Computed values

| Compound | Space group | Theory | Volume per atom [A^3/atom] | experiment |
|---|---|---|---|---|
| wurtzite MgTe | P63mc | PW91 | 35.0 | volume = 32.42 Å³/atom (diffraction) |